Calculated properties

ZnMg$_3$CdO$_5$ [P1, #1] was studied in PBEsol, where its electron effective mass equals 0.27 m_e. Within HSE06, a (10-10)-cut slab of Y$_3$PSe$_2$ (slab thickness ca. 14 Å, Miller indices {211} in the underlying cubic lattice, Sc substitution at the outermost Y positions) is found to have a density of states within about 0.2 eV of the Fermi level of 0.322 states/eV per atom. A neutral Br vacancy (V$_{\mathrm{Br}}$) in TaCl$_3$Br [Immm, #71] (relative to the pure elements, supercell of 30 atoms) was studied in MACE-MPA-0+D3(BJ) (machine-learned potential), where its formation energy equals 3.46 eV. Ni2GaO4 [I41/amd] was studied in r2SCAN, where its lattice constant a equals 5.795 Å and its lattice constant c equals 8.182 Å. Within PBEsol, a Pt atom occupying a Mg lattice site (Pt$_{\mathrm{Mg}}$) in wurtzite-derived MgGeN$_2$ (site fraction 1/8) (remark: doubtful) is found to have a calculated widest gap near the Fermi level of 0.691 eV. As measured, MgGeN2 (Pna21) has a band gap of 4.28 eV (film, optical transmittance). Within HISS+SOC, Pt$_2$TaMg(110) surface [P4/mmm, #123] (6.1 Å thick film) (remark: doubtful: it includes the strain energy of another functional's geometry) is found to have a surface energy of 2.14 J/m2. Within r2SCAN+rVV10, a neutral Br vacancy (Vac$_{\mathrm{Br}}$) (next to 3 V) in a sheet of CdV$_2$Br$_6$ (27 atoms per supercell) (remark: not the ground state) is found to have an ionization potential of 4.91 eV. Within r2SCAN, the (11-20) surface of LiBaP [P63/mmc] (11.2 Å film) is found to have an electron affinity of 2.02 eV. ZrHf$_7$N$_8$ [P-1, #2] was studied in LDA, where its density of states within about 0.4 eV of the Fermi level equals 0.307 states/eV per atom. A W atom occupying a Mo lattice site (W$_{\mathrm{Mo}}$) (next to 2 Mo, 6 Si and 4 Ta) in TaMo$_2$TiSi$_4$ [Pmm2, #25] (site fraction 1/8) was studied in HSE06 (remark: doubtful: it includes the strain energy of another functional's geometry), where its substitution energy equals 0.45 eV. AuNb$_2$(100) surface [P4/nmm, #129] (10.1 Å thick film) was studied in PBEsol, where its density of states within about 0.2 eV of the Fermi level equals 0.956 states/eV per atom. Within MACE-MPA-0 (machine-learned potential), VTaCu$_6$Te$_8$ [P-4m2, #115] is found to have a formation energy of -0.28 eV/atom. Within PET-OMat-S (machine-learned potential), a Zn atom occupying a Li lattice site (Zn$_{\mathrm{Li}}$) in CuLi$_2$AsS$_4$ [I-42m, #121] (site fraction 1/8) is found to have a substitution energy of 0.93 eV. Within PBEsol+DMFT, W$_2$Ti$_2$C$_3$(001) surface [C2/m, #12] (10.3 Å thick film) is found to have a largest lasting moment of a d shell in the paramagnet of 0.064 μB, a largest instantaneous moment of a d shell of 1.536 μB and a mass enhancement of the quasiparticles of 1.036. Within HSE06, a (311)-cut slab of Al$_2$Au (thickness ~13 Å, Ga replacing the outermost Al atoms) is found to have a work function of 4.68 eV. CoNi3Au2Cu2N2 [Fmmm] was studied in r2SCAN, where its formation energy equals -0.02 eV/atom.